First-principles data

When CsNaO5Si2 in No. 33 is calculated with HSE06, the calculated band gap is 6.3 eV.
We ran r²SCAN on AlFeHf in No. 63 and found that its net magnetization is 0.5 μB per atom.
We ran HSE06+D3 on C8CdF8N8S8Sn7 in No. 8 and found that its V/N is 19 A^3/atom.
We ran r²SCAN on Al3Mn4V2 in No. 164 and found that its density ρ is 5.32 g/cc, its signed distance to the hull of all other phases (positive above) is 15 meV per atom, its E_coh is 4.01 eV/atom and its Fermi-level density of states is 0.44 per eV per atom.
In the lab, O4TeV (P21/c) shows a volume of 13.41 Å³/atom (diffraction). We ran r2SCAN+U on β-O4TeV and found that its V/N is 14 A^3/atom.
We ran HSE06 on a neutral S vacancy in GaSSi in No. 166 (S-rich) and found that its energy of formation is 3.6 eV.
We ran a learned potential, on slabs that it relaxed and DFT didn't on Mg6ZrS8 in Fm-3m and found that its area-weighted surface energy of the Wulff shape (MLIP-relaxed slabs, no DFT relaxation) is 0.62 J m-2, its Wulff area fraction of the main facet family from slabs relaxed with a machine-learning potential but not with DFT is 97 %, its equilibrium morphology flatness from MLFF-optimised slabs without DFT re-optimisation is 1, its elongation of the equilibrium crystal shape from slabs relaxed with a machine-learned potential rather than DFT is 1 and its sphericity Ψ of the Wulff construction from slabs optimized with a machine-learned interatomic potential and not with DFT is 0.81.
When MgZn2S3 in Fdd2 is calculated with r2SCAN+rVV10, the formation enthalpy is -1.2 eV/atom.
We ran HSE06 on Hf3SnO8 in P1 and found that its calculated direct band gap is 5.37 eV.
When Sc6As5S in C2/m is calculated with r²SCAN, the V/N is 20 A^3/atom.
We ran r²SCAN on Lu2CoAl3 in P63/mmc and found that its average energy of a set of vacancies is 2.00 eV.
When CHf2N4 in No. 164 is calculated with r²SCAN, the density ρ is 8.21 g/cc, the signed distance to the hull of all other phases (positive above) is -41 meV per atom and the E_coh is 6.94 eV/atom.